DFT results

Ca$_4$GdO(BO$_3$)$_3$ (Cm, #8) was studied in HSE06, where its calculated band gap equals 6.12 eV.

Ag$_3$CuS$_2$ (I4$_1$/a, #88) was studied in HSE06, where its calculated band gap equals 1.89 eV. As measured, Ag3CuS2 (room-temperature tetragonal, I41/amd) has a band gap of 1.05 eV (powder, 300 K, diffuse reflectance).

CdZnSe$_2$ (P$\bar{4}$m2, #115) was studied in HSE06, where its calculated band gap equals 1.80 eV. Experiment gives CdZnSe2 (alloy, F-43m) a band gap of 2.1 eV (experimental value quoted from Adachi's 2009 compilation).

Within HSE06, Cu$_{16}$Zn$_7$MnSn$_8$S$_{32}$ (I$\bar{4}$, #82) is found to have a calculated band gap of 1.28 eV.